Q: What does HSE06+D3(BJ) give for SbS3 [Cmcm]?
A: The calculated E_gap is 0.00 eV.

Task: estimate the GW (G0W0@PBEsol) result for Sr2Ti3O8 [C2/m].
Answer: calculated E_gap 4.92 eV

Q: What does PBEsol give for Cd5Be2STe6 [Cm]?
A: The E_form is -0.38 eV per atom.

Task: estimate the rev-vdW-DF2 result for W3CrO12 [Cm] (under 5 GPa).
Answer: average volume per atom 13.2 Å3/atom

Task: estimate the SOGGA11 result for Ta4RhNi [I422].
Answer: E_form -0.32 eV per atom

Q: What does vdW-DF2 give for VSb3S8 [R-3m] (on the lattice of VSb3Se8)?
A: The net magnetic moment μ is 0.02 μ_B/atom.

Q: What does PBEsol give for TiInBr6 [R-3]?
A: The DOS within ~0.2 eV of E_F is 0.338 states/eV per atom, the VRH shear modulus G is 16.26 GPa, the Hill-averaged Young's modulus is 39.65 GPa, the elastic stiffness c11 is 40.53 GPa, the elastic stiffness c12 is 8.28 GPa and the elastic stiffness c13 is 16.99 GPa.

Task: estimate the r2SCAN result for tetragonal BaCu2S2 (under uniaxial strain of +1.5% in the [110] direction) (remark: doubtful: the differences between the cells may be largely numerical noise or rounding).
Answer: lowest optical phonon frequency at Γ (imaginary shown as negative) 67.54 cm^-1

Q: What does EAM (force field) give for Co5Al [P4/mmm] (remark: doubtful: it relaxed to a cell whose proportions differ from the given one's by over 8%)?
A: The elastic stiffness c44 is 74.50 GPa, the polycrystalline Poisson's ratio ν (Hill average) is 0.334, the longitudinal sound velocity v_l (polycrystalline) is 5.032 km s⁻¹, the isotropic aggregate V_S is 2.515 km s⁻¹ and the θ_D from the mean sound velocity is 367.2 K.

Task: estimate the mBEEF result for SrHOI [P63mc].
Answer: harmonic mean of the directional hole effective masses 0.987 m₀

Task: estimate the r2SCAN+SOC result for Ta2MnAu9 [P4/mmm].
Answer: calculated E_gap 0.00 eV

Task: estimate the r2SCAN result for SrMgNiPdSi2 [Cm].
Answer: calculated E_gap 0.00 eV

Q: What does EAM (force field) give for PtNi8 [I4/mmm]?
A: The elastic stiffness c44 is 117.7 GPa, the polycrystalline Poisson's ratio ν (Hill average) is 0.318, the longitudinal sound velocity v_l (polycrystalline) is 5.222 km s⁻¹, the isotropic aggregate V_S is 2.699 km s⁻¹ and the θ_D from the mean sound velocity is 403.7 K.

Q: What does r2SCAN+D4 give for Bi4S3Te3 [Cm]?
A: The harmonic mean of the directional hole effective masses is 1.619 m₀.

Task: estimate the PBEsol result for LaSb [P4/mmm].
Answer: DOS within ~0.2 eV of E_F 0.890 states/eV per atom and mean carrier speed at the Fermi energy 3.320 10⁵ m/s

Q: What does SevenNet-l3i5 (machine-learned potential) give for B1 YSe?
A: The average volume per atom is 24.2 Å3/atom.
In the lab, YSe (Fm-3m) shows a volume of 23.76 Å³/atom (diffraction).